Calculated properties

- intermetallic MoPt4Ni3 in I4/mmm, at 3 GPa: GGA-PBEsol volume 13.2 Å3/atom
- intermetallic V6WFe in Amm2, biaxial ε_∥ = +0.5%, (001) plane: HSE06 hybrid DFT volume 13.0 Å3/atom
- VSiC2 in P3m1, -1% uniaxial strain along [11-20]: r2SCAN meta-GGA volume 10.8 Å3/atom
- C8H4Cl2N2 in C2/c, at 2 GPa: rVV10 volume 10.7 Å3/atom [expt.: C8H4Cl2N2 (C2/c) at ambient pressure: volume = 12.25 Å³/atom (120 K, diffraction)]
- niobium monosulfide in P-6m2, biaxial ε_∥ = -2%, (10-10) plane: r²SCAN+rVV10+SOC volume 15.2 Å3/atom [expt.: unstrained NbS (P-6m2): volume = 15.55 Å³/atom (diffraction)]
- K2ScTlCl6 (potassium scandium thallium chloride) in R3, ordered R3 structure with 80% unlike-atom pairs: HSE06 hybrid DFT volume 32.1 Å3/atom
- FeNbF6 (iron niobium fluoride) in Fm-3m, at 4.5 GPa: GGA-PBEsol volume 15.2 Å3/atom [expt.: FeNbF6 (R-3) at ambient pressure: volume = 14.92 Å³/atom (diffraction)]
- intermetallic MnZn12 in Im-3: r2SCAN meta-GGA volume 14.9 Å3/atom
- intermetallic TiNi2 in Fd-3m: GGA-PBEsol volume 12.1 Å3/atom
- intermetallic MnPd3Ni4 in I4/mmm: PET-OMat-S (machine-learned potential) volume 12.9 Å3/atom
- IrInF6 (iridium indium fluoride) in R-3m: HISS volume 20.4 Å3/atom
- Ga4AlN2As3 in R3m: r2SCAN meta-GGA volume 17.7 Å3/atom
- intermetallic ZrMn2Al5 in I4/mmm: r2SCAN meta-GGA volume 15.3 Å3/atom
- intermetallic Co4Cu3Al in Cm: EAM (force field) volume 12.0 Å3/atom
- YO2 in I41/amd: r2SCAN meta-GGA volume 17.6 Å3/atom [expt.: YO2 (P21/c): volume = 17.16 Å³/atom (diffraction)]
- sodium zinc arsenate in I-4: GGA-PBEsol volume 14.5 Å3/atom